DFT-r2SCAN gives NbIn4 (No. 229) a bulk elastic modulus of 64 GPa.

Experiment gives HgS (P3221) a bulk modulus of 19.4 GPa (powder, high-pressure X-ray diffraction to 20 GPa). r2SCAN+D4 gives HgS (No. 62) a bulk elastic modulus of 24 GPa.

r2SCAN+U predicts that K2BiNi3O8 (No. 14) has a bulk elastic modulus of 72 GPa.

r2SCAN+rVV10 predicts that Cu2Al2Te3Se (No. 5) has a bulk elastic modulus of 62 GPa.

r2SCAN+rVV10 predicts that TlLaTeSe (F-43m) has a bulk elastic modulus of 37 GPa.

r2SCAN+U gives BeAlCrO4 (Pnma) a bulk elastic modulus of 230 GPa.

DFT-PBEsol gives Sc3O4 (No. 227) a bulk elastic modulus of 171 GPa.

DFT-r2SCAN predicts that CuAl4O8H3 (No. 187) has a bulk elastic modulus of 187 GPa.

r2SCAN+D4 gives Zr2CI2 (No. 156) a bulk elastic modulus of 47 GPa.

DFT-r2SCAN gives CaMgZn4Al4Ge4 (No. 164) a bulk elastic modulus of 65 GPa.

DFT-r2SCAN gives MgHfTaN3 (No. 186) a bulk elastic modulus of 245 GPa.

DFT-r2SCAN gives LiAl4O5(OH)3 (No. 6) a bulk elastic modulus of 158 GPa.

DFT-r2SCAN predicts that Hf2Rh5PtB (I4mm) has a bulk elastic modulus of 247 GPa.

r2SCAN+U gives NiTi2O5 (No. 63) a bulk elastic modulus of 185 GPa.

DFT-r2SCAN gives W2RhPt3 (Pmm2) a bulk elastic modulus of 315 GPa.

DFT-r2SCAN predicts that ZnAl2GeSb4 (I-42m) has a bulk elastic modulus of 54 GPa.

r2SCAN+rVV10 gives LiInSe2 (No. 141) a bulk elastic modulus of 47 GPa.

DFT-r2SCAN gives Ga2SeS (No. 160) a bulk elastic modulus of 24 GPa.

r2SCAN+rVV10 gives NaAlAs4 (No. 62) a bulk elastic modulus of 37 GPa.

r2SCAN+U predicts that Ho13Cr5Sb6O42 (No. 1) has a bulk elastic modulus of 186 GPa.

DFT-PBEsol gives FeBe4Al (No. 216) a bulk elastic modulus of 157 GPa.

DFT-r2SCAN predicts that Na3Mn6Ga2As6Te2 (No. 164) has a bulk elastic modulus of 30 GPa.

DFT-r2SCAN predicts that Mg2Rh2B (Immm) has a bulk elastic modulus of 125 GPa.

DFT-r2SCAN gives ZrTiOs2 (No. 225) a bulk elastic modulus of 236 GPa.